When a Ce substitutional on Ti in tausonite (strontium titanate) (substitution level 1/8) is calculated with PBEsol+U, the calculated widest band gap in the vicinity of the Fermi level is 1.770 eV and the calculated E_LUMO − E_HOMO is 1.770 eV. In the lab, undoped SrTiO3 (cubic perovskite, Pm-3m) shows a band gap of 3.2 eV.
We ran r2SCAN+D3(BJ)-ATM on BiTa3K4O12 (Im-3m) and found that its calculated widest band gap in the vicinity of the Fermi level is 1.356 eV and its calculated E_LUMO − E_HOMO is 1.356 eV.
When a S substitutional on Te in CdFr2Te2 (Ibam) (substitution level 1/12) is calculated with r2SCAN meta-GGA, the calculated widest band gap in the vicinity of the Fermi level is 2.084 eV and the calculated E_LUMO − E_HOMO is 2.084 eV.
We ran HSE06 hybrid DFT on a Hg substitutional on Al in strontium aluminum niobate (Fm-3m) (substitution level 1/4) (remark: doubtful) and found that its calculated widest band gap in the vicinity of the Fermi level is 2.959 eV, its total spin magnetic moment of the cell is 0.250 μB and its maximum site-projected spin moment is 0.066 μB.
We ran HSE06+D3(BJ) on Bi substituting for Se (site 1 of 3) in Hf3Sn2S7Se3 (P3m1) (1 in 9) (remark: doubtful: the cell isn't fully relaxed) and found that its calculated widest band gap in the vicinity of the Fermi level is 0.345 eV and its calculated E_LUMO − E_HOMO is 0.000 eV.
We ran r2SCAN meta-GGA on a Cd substitutional on Zn in SnZnPAs (I212121) (substitution level 1/8) and found that its calculated widest band gap in the vicinity of the Fermi level is 0.688 eV and its calculated E_LUMO − E_HOMO is 0.688 eV.
We ran r2SCAN+rVV10 on the neutral O vacancy (site 1 of 2) in CoN2O2I (Pnma) (periodic cell with 48 atoms) and found that its calculated widest band gap in the vicinity of the Fermi level is 0.897 eV and its calculated E_LUMO − E_HOMO is 0.897 eV.
We ran AM05 on silicon (C2/m) and found that its calculated widest band gap in the vicinity of the Fermi level is 0.549 eV and its calculated E_LUMO − E_HOMO is 0.549 eV. In experiments on Si (diamond structure, Fd-3m), the band gap is 1.12 eV.
We ran HSE06 hybrid DFT on B1 strontium oxide and found that its calculated widest band gap in the vicinity of the Fermi level is 4.763 eV and its calculated E_LUMO − E_HOMO is 4.763 eV. Experimentally, SrO (Fm-3m) has a band gap of 5.7 eV.
When a Nb substitutional on Zn in zinc aluminate spinel (Fd-3m) (substitution level 1/8) is calculated with M06-SX (remark: doubtful: the moment doesn't fit the electron count, so bands are partly filled on this k-mesh), the calculated widest band gap in the vicinity of the Fermi level is 4.586 eV, the calculated E_LUMO − E_HOMO is 0.000 eV, the total spin magnetic moment of the cell is 2.752 μB and the maximum site-projected spin moment is 1.963 μB.
We ran r2SCAN meta-GGA on InGaSe3 (C2/m) and found that its calculated widest band gap in the vicinity of the Fermi level is 1.064 eV and its calculated E_LUMO − E_HOMO is 1.064 eV.
We ran DSH on the neutral Pt vacancy in PtHf2S6 (P-3m1) (periodic cell with 36 atoms) and found that its calculated widest band gap in the vicinity of the Fermi level is 1.296 eV and its calculated E_LUMO − E_HOMO is 1.296 eV.
When a neutral Cl vacancy (4-fold site) in Gd2NCl3 (Pbcn) (24-atom cell) is calculated with HSE06 hybrid DFT (remark: doubtful: the run may have ended in a false, metastable or unconverged electronic or spin state), the calculated widest band gap in the vicinity of the Fermi level is 3.567 eV, the calculated E_LUMO − E_HOMO is 0.000 eV and the total spin magnetic moment of the cell is 55.5 μB.
When an As substitutional on Se (next to 1 La, 3 Na and 2 Y) in YLaNa2Se4 (P2/m) (substitution level 1/16) is calculated with HSE06 hybrid DFT, the calculated widest band gap in the vicinity of the Fermi level is 1.304 eV, the calculated E_LUMO − E_HOMO is 0.900 eV, the total spin magnetic moment of the cell is 1 μB and the maximum site-projected spin moment is 0.546 μB.
When a neutral Se antisite on the S site (site 3 of 3) in GaIn5Se3S3 (P1) (periodic cell with 36 atoms) is calculated with vdW-DF3-opt2, the calculated widest band gap in the vicinity of the Fermi level is 0.508 eV and the calculated E_LUMO − E_HOMO is 0.508 eV.
When S substituting for O in Ba3SiO (Pnma) (1 in 8) is calculated with r2SCANh, the calculated widest band gap in the vicinity of the Fermi level is 1.051 eV and the calculated E_LUMO − E_HOMO is 1.051 eV. Experiment gives undoped Ba3SiO (orthorhombic inverse perovskite, Pnma) a band gap of 0.62 eV (ceramic, 300 K, diffuse reflectance).